Calculated properties

1. ZnSeO$_{3}$ [Pbca, orthorhombic]: PET-OMATPES (a learned potential that was trained on r²SCAN), at its own relaxed structure and not DFT's formation energy -1.18 eV per atom; vs measured: ZnSeO3 (α): formation enthalpy = -636.8 kJ/mol (single crystal, 298.15 K, solution calorimetry)
2. Cu$_{3}$PS$_{4}$ [Pmn2$_{1}$, orthorhombic]: revTPSS mean atomic volume 17.1 Å3/atom; vs measured: volume = 17.52 Å³/atom (diffraction)
3. ThCr2Si2-type LaPd$_{2}$As$_{2}$: PBE0 Debye temperature θ$_{D}$ 287 K; vs measured: Debye temperature = 261 K (calorimetric, low-temperature specific heat)
4. LiNO3 [R-3c]: r²SCAN mean atomic volume 9.4 Å3/atom
5. CsTmCdTe3 [Cmcm]: vdW-DF3-opt2 mean atomic volume 35.9 Å3/atom; vs measured: volume = 36.54 Å³/atom (293 K, diffraction)
6. MoF$_{5}$ [C2/m, monoclinic]: rev-vdW-DF2 formation energy -2.54 eV per atom; vs measured: formation enthalpy = -1385 kJ/mol
7. Rb$_{3}$Ta$_{2}$AsS$_{11}$ [Cc, monoclinic]: r²SCAN+rVV10, corrected for spin-orbit coupling formation energy -1.00 eV per atom
8. hexagonal Laves phase LaOs$_{2}$: PBE+D3 a-axis lattice constant 5.339 angstrom, unit-cell parameter c 9.175 angstrom; vs measured: a = 5.419, c = 9.083 Å (MgZn2 type (C14))
9. CsCl-type CsI: PET-MAD (a learned potential that was trained on r²SCAN), at its own relaxed structure and not DFT's mean atomic volume 48.6 Å3/atom; vs measured: volume = 47.62 Å³/atom (diffraction)
10. α-BeCl$_{2}$: HSE a-axis lattice constant 6.051 angstrom, lattice constant b 11.169 angstrom, unit-cell parameter c 5.227 angstrom; vs measured: a = 5.285, b = 9.807, c = 5.227 Å (diffraction, on the paper's own axes)
11. Cu3N [Pm-3m]: HSE06+D3 a-axis lattice constant 3.766 angstrom; vs measured: a = 3.807 Å (ReO3 type)
12. Heusler Mn2VGa [Fm-3m]: r²SCAN+rVV10 E$_{coh}$ 4.05 eV per atom
13. BeI2 [I41/acd]: GGA-PBEsol formation energy -0.55 eV per atom; vs measured: BeI2 (phase not stated): formation enthalpy = -192.5 kJ/mol (298.15 K)
14. Pb$_{2}$V$_{2}$O$_{5}$(SeO$_{3}$)$_{2}$ [P-1, triclinic]: HSE06+D3 theoretical energy band gap 3.71 eV; vs measured: Pb2V2O5(SeO3)2 (triclinic): band gap = 2.39 eV
15. BaMn2Sb2 [I4/mmm]: PBE0 a-axis lattice constant 4.465 angstrom, unit-cell parameter c 14.495 angstrom; vs measured: a = 4.39, c = 14.28 Å (single crystal, 6 K, single-crystal neutron diffraction)
16. rock-salt PbS: LAK theoretical direct band gap 1.25 eV; vs measured: smallest direct gap = 0.41 eV (rocksalt, 300 K, direct)